Computed values

* cubic NaO4Cl [F-43m]: r²SCAN density 2.131 g/cm³, mean distance to the nearest neighbour 1.711 Å, lattice constant a 7.253 Å, mean distance from the Na site to its 12 nearest neighbours 3.031 Å; vs expt.: a = 7.08 Å (cubic (H0_5), high-temperature phase, stable above 308 C); NaO4Cl (orthorhombic, Cmcm): density = 2.5 g/cm³ (single crystal)
* ZnCuSTe [R3m, rhombohedral]: PET-OMat-S (machine-learned potential) shear modulus (Hill average) 11.95 GPa, Young's modulus (Hill average) 33.45 GPa, elastic constant C11 72.67 GPa, elastic constant C12 56.35 GPa, elastic constant C13 37.23 GPa, elastic constant C33 94.47 GPa
* Ag2Sc [I4/mmm, tetragonal]: GGA-PBE lowest optical phonon at the zone centre (negative if imaginary) 119.4 cm⁻¹
* InCuAu [F-43m, cubic]: PET-OMat-S (machine-learned potential) energy of formation 0.0 eV/atom
* rock-salt BaS [Fm-3m, cubic], under biaxial strain of -1.5% in the (111) plane: GGA-PBE volume 33 Å³/atom; vs expt.: unstrained BaS (Fm-3m): volume = 32.58 Å³/atom (diffraction)
* L12 AlZr3: GGA-PBEsol density of states within about 0.4 eV of the Fermi level 0.831 states/eV per atom, shear modulus (Hill average) 57.76 GPa, Young's modulus (Hill average) 146.7 GPa, highest zone-centre vibration of the computed cell 259.5 cm⁻¹, energy of mixing from Zr and Al in the Fm-3m structure -343.9 meV/atom, Poisson's ratio (Hill average) 0.270; vs expt.: Young's modulus = 135 GPa (L1_2)
* PbCaLi2O4 [I-42m, tetragonal], lattice parameters set to Li2CaGeO4 values: HSE06@PBE calculated band gap 3.2 eV
* PdSe [P63/mmc]: GGA-PBEsol density 8.629 g/cm³, mean distance to the nearest neighbour 2.619 Å, lattice constant a 3.822 Å, lattice constant c 5.639 Å, mean distance from the Se site to its 6 nearest neighbours 2.619 Å; vs expt.: PdSe (P42/m): density = 7.8 g/cm³
* tr3-CaSi2, pressurized to 4 GPa: GGA-PBEsol lattice constant a 3.743 Å, lattice constant c 15.36 Å, density 2.572 g/cm³, mean distance to the nearest neighbour 2.579 Å, shortest distance from Ca to its first shell of neighbours 2.994 Å, longest distance from Ca to its first shell of neighbours 3.049 Å; vs expt.: CaSi2 (3-layer polytype, R-3m) at ambient pressure: a = 3.825, c = 15.882 Å (powder X-ray diffraction); CaSi2 (C12, R-3m) at ambient pressure: density = 2.5 g/cm³
* KO3Br [R3m], +2.4% biaxial strain in the (0001) plane: DFT-LDA volume 15 Å³/atom; vs expt.: unstrained KO3Br (R3m): volume = 16.95 Å³/atom (diffraction)
* TaKSe3 [Pm-3m, cubic]: r²SCAN density 5.774 g/cm³, mean distance to the nearest neighbour 2.753 Å, lattice constant a 5.084 Å, mean distance from the Se site to its 2 nearest neighbours 2.542 Å
* ordered Hf0.5Ti0.5N [P4/mmm, tetragonal], m/n superlattice, m = 1, n = 1: r²SCAN phonon-limited resistivity at 300 K 24 μΩ cm